Sr2ZrSnO6 in I4/m | rigid-ion Morse (force field) | frequency of the lowest Γ-point optical mode (negative values denote imaginary frequencies): -45.35 1/cm
monoclinic LiYO2 in P21/c, (001) in-plane biaxial strain of +2.4% | HSE06@PBE | calculated bandgap: 5.59 eV
B1 LiCl | PBE+D4 | average volume per atom: 16.6 Å^3/atom; vs measured: volume = 17.00 Å³/atom (diffraction)
HfTiRu2O8 in P2/m | PET-MAD-S 1.6 (machine-learned potential) | bulk modulus: 218 GPa
Mo4S3Se4Te in Cm, uniaxially strained by +1.6% along [010] | r2SCAN+D3(BJ) | effective mass of electrons: 0.66 m₀
manganese zinc oxide (MnZn2O3) in Cm | rigid-ion Morse (force field) | bulk modulus: 127 GPa
indium aluminum selenide (InAlSe3) in Cm | r²SCAN | harmonic mean of the directional hole effective masses: 0.847 m₀
magnesium zinc tin oxide (MgZn3SnO6) in R3m, uniaxially strained by -1% along [1-100] | PBEsol | calculated direct gap E_g,dir: 0.192 eV